Simulation summary

| formula | space group | theory | remark | result | experiment |
|---|---|---|---|---|---|
| orthorhombic Ca₂Ge | - | r2SCAN+rVV10 | - | unit-cell parameter a 7.604 angstrom; unit-cell edge length b 4.819 angstrom; unit-cell edge length c 8.983 angstrom | a = 7.734, b = 4.834, c = 9.069 Å (diffraction, on the paper's own axes) |
| CdI2-type VCl₂ | P-3m1, trigonal | optB86b-vdW | - | unit-cell parameter a 3.474 angstrom; unit-cell edge length c 5.870 angstrom | a = 3.601, c = 5.835 Å (CdI2 type) |
| LiGaSe₂ | Pna2₁, orthorhombic | RPBE | - | unit-cell parameter a 7.052 angstrom; unit-cell edge length b 8.468 angstrom; unit-cell edge length c 6.750 angstrom | a = 6.832, b = 8.237, c = 6.535 Å (diffraction, on the paper's own axes) |
| MnIrSn | F-43m | r2SCAN0 | - | unit-cell parameter a 6.155 angstrom | a = 6.182 Å (diffraction) |
| marcasite-type OsP₂ | Pnnm, orthorhombic | HSEsol | - | unit-cell parameter a 5.065 angstrom; unit-cell edge length b 5.863 angstrom; unit-cell edge length c 2.892 angstrom | a = 5.084, b = 5.874, c = 2.904 Å (120 K, diffraction, on the paper's own axes) |
| Cr₅B₃ | I4/mcm, tetragonal | revPBE | - | unit-cell parameter a 5.457 angstrom; unit-cell edge length c 9.992 angstrom | a = 5.478, c = 10.092 Å (powder, X-ray diffraction) |
| D019 Mn₃Ge | - | RPBE | - | unit-cell parameter a 5.205 angstrom; unit-cell edge length c 4.285 angstrom | a = 5.36, c = 4.32 Å (hexagonal DO19) |
| rock-salt SrS | Fm-3m | DFT-PBE | - | unit-cell parameter a 6.061 angstrom | a = 6.02 Å (298 K) |
| ErPdSb | F-43m, cubic | revPBE | - | unit-cell parameter a 6.605 angstrom | a = 6.472 Å (single crystal, single-crystal X-ray diffraction) |
| TlCr5Se8 | C2/m | DFT (r2SCAN) | - | unit-cell parameter a 18.954 angstrom; unit-cell edge length b 3.667 angstrom; unit-cell edge length c 9.091 angstrom; angle β between lattice vectors a and c 105.28 ° | a = 18.699, b = 3.594, c = 8.942 Å (diffraction, on the paper's own axes) |
| Lu₅Ge₃ | P6₃/mcm, hexagonal | HSEsol | - | unit-cell parameter a 8.220 angstrom; unit-cell edge length c 6.159 angstrom | a = 8.24, c = 6.17 Å (hexagonal) |
| UB₄ | P4/mbm, tetragonal | rev-vdW-DF2 | - | unit-cell parameter a 7.010 angstrom; unit-cell edge length c 3.941 angstrom | a = 7.077, c = 3.983 Å (D1_e (ThB4 type)) |
| NiSO₄ | Cmcm, orthorhombic | r2SCAN+U | - | unit-cell parameter a 5.170 angstrom; unit-cell edge length b 7.864 angstrom; unit-cell edge length c 6.323 angstrom | a = 5.155, b = 7.842, c = 6.338 Å (diffraction, on the paper's own axes) |
| monoclinic WO₃ | P2₁/c, monoclinic | HSE06+D3 | - | unit-cell parameter a 7.446 angstrom; unit-cell edge length b 7.395 angstrom; unit-cell edge length c 10.555 angstrom; angle β between lattice vectors a and c 133.94 ° | a = 7.297, b = 7.528, c = 7.68 Å (monoclinic, powder, P21/n setting, XRD Rietveld refinement, on the paper's own axes) |
| K3SbS4 | Cmc21 | HSE06+D3 | - | unit-cell parameter a 10.449 angstrom; unit-cell edge length b 11.032 angstrom; unit-cell edge length c 7.532 angstrom | a = 10.731, b = 11.279, c = 7.709 Å (powder, 295 K, synchrotron X-ray diffraction, on the paper's own axes) |
| Mn₄Nb₂O₉ | P-3c1, trigonal | DFT (LDA) | - | unit-cell parameter a 5.117 angstrom; unit-cell edge length c 14.129 angstrom | a = 5.327, c = 14.308 Å (powder, 295 K, X-ray diffraction) |
| cubic SiB₆ | - | r2SCAN+D3 | D3 may have made this false | unit-cell parameter a 4.115 angstrom | a = 4.13 Å (diffraction) |
| SbAs | R3m, rhombohedral | r2SCAN-L | - | unit-cell parameter a 4.042 angstrom; unit-cell edge length c 11.837 angstrom | a = 4.066, c = 10.889 Å (single crystal, 295 K, single-crystal X-ray diffraction) |
| CePt | Cmcm, orthorhombic | revPBE+D3 | - | unit-cell parameter a 3.759 angstrom; unit-cell edge length b 10.892 angstrom; unit-cell edge length c 4.374 angstrom | a = 3.884, b = 10.845, c = 4.516 Å (diffraction, on the paper's own axes) |
| Heusler Ni₂NbGa | Fm-3m, cubic | optB88-vdW | - | unit-cell parameter a 5.985 angstrom | a = 5.956 Å (experimental value quoted from Waki et al.) |
| ZrGeO₄ | I4₁/a, tetragonal | HSEsol | - | unit-cell parameter a 4.832 angstrom; unit-cell edge length c 10.458 angstrom | a = 4.87, c = 10.57 Å (scheelite type) |
| Ti₃O₅(OH)₂ | C2/m, monoclinic | AM05 | - | unit-cell parameter a 16.180 angstrom; unit-cell edge length b 3.737 angstrom; unit-cell edge length c 9.400 angstrom; angle β between lattice vectors a and c 100.28 ° | - |
| Ta₄AlC₃ MAX phase | - | DFT (r2SCAN) | - | unit-cell parameter a 3.089 angstrom; unit-cell edge length c 24.614 angstrom | a = 3.108, c = 24.057 Å (polycrystal, XRD) |
| RbPb2Cl5 | P21/c | DFT (r2SCAN) | - | unit-cell parameter a 9.017 angstrom; unit-cell edge length b 8.063 angstrom; unit-cell edge length c 12.621 angstrom | - |